Calculated properties

| compound | space group | system | theory | result | observed |
|---|---|---|---|---|---|
| ZrHfN2 | P4/mmm | - | PBEsol | c13 103.6 GPa; c33 620.6 GPa; c44 122.8 GPa; ν_H 0.249; longitudinal sound speed in the polycrystalline material 6.853 km/s; transverse wave speed c_T in a polycrystalline solid 3.961 km/s | - |
| trigonal Ag₂PbAsI | P3m1, #156 | - | PBE | c13 21.40 GPa; c33 42.70 GPa; c44 9.19 GPa; ν_H 0.338; longitudinal sound speed in the polycrystalline material 2.546 km/s; transverse wave speed c_T in a polycrystalline solid 1.258 km/s | - |
| gamma-TiAl | P4/mmm | - | PBE | c13 84.01 GPa; c33 170.5 GPa; c44 112.2 GPa | - |
| tetragonal CuO | P4₂/mmc, #131 | - | r2SCAN | c13 139.4 GPa; c33 383.9 GPa; c44 8.23 GPa; ν_H 0.435; longitudinal sound speed in the polycrystalline material 5.649 km/s; transverse wave speed c_T in a polycrystalline solid 1.918 km/s | CuO (C2/c): Poisson's ratio = 0.31 (polycrystal, measured elastic data extrapolated to full density) |
| PBr3 | P63 | - | r2SCAN+D3(BJ) | c13 6.00 GPa; c33 9.47 GPa; c44 4.45 GPa; ν_H 0.278 | - |
| rhombohedral PbSb₂O₆ | R3, #146 | - | PBE | c13 14.17 GPa; c33 121.3 GPa; c44 28.07 GPa; ν_H 0.292; longitudinal sound speed in the polycrystalline material 3.340 km/s; transverse wave speed c_T in a polycrystalline solid 1.810 km/s | - |
| BaAlSi | P-6m2 | - | PBEsol | c13 23.53 GPa; c33 74.86 GPa; c44 38.45 GPa; ν_H 0.199; longitudinal sound speed in the polycrystalline material 5.115 km/s; transverse wave speed c_T in a polycrystalline solid 3.137 km/s | - |
| rhombohedral ScAlO₃ | R3c, #161 | - | PBEsol | c13 99.48 GPa; c33 251.0 GPa; c44 104.1 GPa; ν_H 0.269; longitudinal sound speed in the polycrystalline material 8.950 km/s; transverse wave speed c_T in a polycrystalline solid 5.029 km/s | ScAlO3 (Pnma): longitudinal speed of sound = 9.25 km/s (polycrystal, bulk density 4.15 g/cm3), transverse speed of sound = 4.86 km/s (polycrystal, bulk density 4.15 g/cm3) |
| ZnSiP2 | I-42d | on the lattice of ZnGeP2 | PBE | c13 40.14 GPa; c33 114.8 GPa; c44 63.73 GPa; ν_H 0.186; longitudinal sound speed in the polycrystalline material 6.476 km/s; transverse wave speed c_T in a polycrystalline solid 4.021 km/s | - |
| ScYAl2O6 | P4/mmm | - | PBEsol | c13 118.0 GPa; c33 410.1 GPa; c44 129.0 GPa | - |
| trigonal Mg₄Ta₂S₉ | P3̄c1, #165 | - | PBEsol | c13 48.28 GPa; c33 128.2 GPa; c44 7.84 GPa; ν_H 0.395; longitudinal sound speed in the polycrystalline material 4.804 km/s; transverse wave speed c_T in a polycrystalline solid 2.005 km/s | - |
| rhombohedral AlBAsSb | R3m, #160 | - | PBE+D3(BJ) | c13 32.59 GPa; c33 190.9 GPa; c44 45.69 GPa; ν_H 0.216; theoretical Vickers hardness (H_v, empirical model) 8.427 GPa; longitudinal sound speed in the polycrystalline material 5.718 km/s | - |
| PbSi5C6 | P3m1 | - | GFN1-xTB (tight binding) | c13 77.83 GPa; c33 400.8 GPa; c44 96.30 GPa | - |
| tetragonal Y₂Lu₅GaN₈ | P4/mmm, #123 | - | r2SCAN | c13 95.92 GPa; c33 362.6 GPa; c44 139.5 GPa; ν_H 0.198; longitudinal sound speed in the polycrystalline material 6.135 km/s; transverse wave speed c_T in a polycrystalline solid 3.765 km/s | - |
| wurtzite CdTe | P63mc | - | PBEsol | c13 28.18 GPa; c33 72.26 GPa; c44 11.82 GPa; ν_H 0.349; longitudinal sound speed in the polycrystalline material 3.214 km/s; transverse wave speed c_T in a polycrystalline solid 1.548 km/s | CdTe (F-43m): Poisson's ratio = 0.4; CdTe (zincblende, F-43m): longitudinal speed of sound = 3.4 km/s (300 K), transverse speed of sound = 1.7 km/s (300 K) |
| hexagonal ordered InGa₀.₅Al₀.₅S₃ | P6̄m2, #187 | - | r2SCAN | c13 49.37 GPa; c33 154.5 GPa; c44 44.47 GPa; ν_H 0.324; longitudinal sound speed in the polycrystalline material 5.633 km/s; transverse wave speed c_T in a polycrystalline solid 2.873 km/s | - |
| L10 TiGa | - | - | WC | c13 92.35 GPa; c33 193.1 GPa; c44 111.3 GPa; ν_H 0.254; longitudinal sound speed in the polycrystalline material 5.882 km/s; transverse wave speed c_T in a polycrystalline solid 3.377 km/s | - |
| tetragonal Cd₆S₅Se | P4̄m2, #115 | - | PBE+D3(BJ) | c13 51.97 GPa; c33 67.95 GPa; c44 22.85 GPa; ν_H 0.378; longitudinal sound speed in the polycrystalline material 3.995 km/s; transverse wave speed c_T in a polycrystalline solid 1.770 km/s | - |
| trigonal ordered In₀.₂₅Ga₀.₇₅Te₀.₂₅Se₀.₇₅ | P3m1, #156 | - | PBE+D3(BJ) | c13 10.49 GPa; c33 37.32 GPa; c44 9.28 GPa; ν_H 0.251 | - |
| tetragonal Hf₂Zn | I4/mmm, #139 | - | PBE | c13 94.98 GPa; c33 137.4 GPa; c44 97.30 GPa; isotropically averaged Drude plasma energy 4.248 eV; in-plane Drude plasma frequency 4.621 eV; c-axis Drude plasma frequency 3.382 eV | - |
| tetragonal ordered Ti₀.₅Zr₀.₅C | P4/mmm, #123 | - | PBE | c13 105.2 GPa; c33 478.4 GPa; c44 157.2 GPa; isotropically averaged Drude plasma energy 3.295 eV; in-plane Drude plasma frequency 3.266 eV; c-axis Drude plasma frequency 3.353 eV | - |
| hcp Cu | - | - | PBE | c13 85.67 GPa; c33 246.5 GPa; c44 41.91 GPa; ν_H 0.340; longitudinal sound speed in the polycrystalline material 4.823 km/s; transverse wave speed c_T in a polycrystalline solid 2.375 km/s | Cu (Fm-3m): Poisson's ratio = 0.35 (annealed), longitudinal speed of sound = 4660 m/s, or 4.66 km/s (ultrasonic), transverse speed of sound = 2.325 km/s (polycrystal, 295 K) |
| hexagonal WP | P6̄m2, #187 | - | PBE | c13 171.8 GPa; c33 516.9 GPa; c44 174.2 GPa | - |
| MgCdZnSe3 | P3m1 | - | PBEsol | c13 36.89 GPa; c33 92.71 GPa; c44 14.57 GPa; ν_H 0.351; longitudinal sound speed in the polycrystalline material 4.023 km/s; transverse wave speed c_T in a polycrystalline solid 1.928 km/s | - |